formula, theory, mean atomic volume [Å3/atom], measured
theta-alumina, PBEsol, 9.5, volume 9.37 Å³/atom (diffraction)